DFT results

At the DFT-PBEsol level, CaPtN (P42/mmc) shows a ρ(300 K) of 5 μΩ-cm.
According to DFT (r2SCAN), Mg$_{2}$ScZrAu$_{2}$Cu$_{2}$ (P$\bar{4}$m2) has a ρ(300 K) of 30 μΩ-cm.
According to DFT (r2SCAN), Mg$_{2}$NbPd$_{3}$ (P4/mmm) has a ρ(300 K) of 15 μΩ-cm.
At the DFT-PBEsol level, NbSiAs (P4/nmm) (remark: doubtful) shows a ρ(300 K) of 39 μΩ-cm. In experiments on NbSiAs (P4/nmm), the resistivity is 410 μΩ cm (300 K).